First-principles data

We ran DFT-r2SCAN on Sn3SSeTe in Cm and found that its energy of formation is -0.35 eV per atom.
When BaTi$_2$AlO$_6$ in Cm (uniaxial [001] strain of -1%) is calculated with DFT-r2SCAN, the longest distance from Ba to its first shell of neighbours is 2.620 Å and the mean transverse strain is 0.296 %.
We ran DFT-HSE06 on La$_2$ScTe in R$\bar{3}$m and found that its elastic Debye temperature is 210.1 K.
We ran DFT-r2SCAN on Ni$_2$CuIn in Pmmn and found that its energy of formation is -0.07 eV per atom.
When hexagonal La$_2$O$_2$S in P$\bar{3}$m1 ((0001)-plane biaxial strain: +4.5%) is calculated with DFT-r2SCAN (remark: without LO-TO splitting), the top optical phonon is 437 cm⁻¹.
When ordered Ba$_{0.5}$Sr$_{0.5}$ZnSn in P$\bar{3}$m1 ((0001)-plane biaxial strain: -2.4%) is calculated with rMS-RPBEl, the density of states within about 0.2 eV of the Fermi level is 0.311 states/eV per atom.
We ran DFT-HSE06 on TiPt$_2$Al$_5$ in I4/mmm (uniaxial [100] strain of -1.2%) and found that its calculated band gap is 0.00 eV.
In the lab, TiS2 (P-3m1) shows a band gap of 0.3 eV (give or take 0.1, an indirect gap, at an unstated temperature, by angle-resolved photoemission, on a nearly stoichiometric sample). When cubic TiS$_2$ (shear strain of +3.38% between the [001] and [110] directions) is calculated with DFT-PBEsol, the calculated band gap is 0.00 eV.
We ran N12 on BaHgIn in C2/m (remark: doubtful: it includes the strain energy of another functional's geometry) and found that its energy of formation is -0.41 eV per atom.
When Hg$_7$S$_5$SeTe in R3m is calculated with DFT-PBEsol, the energy of formation is -0.15 eV per atom.
When K$_2$CaMnV$_2$O$_8$ in P$\bar{3}$m1 is calculated with DFT-PBEsol, the mean electron mass is 1.73 electron masses.
When C$_4$H$_{10}$F$_4$PbS$_2$ in P2$_1$/c is calculated with DFT (LDA) (remark: doubtful: the result may have an error that comes from the set-up or the analysis), the mean electron mass is 5.11 electron masses.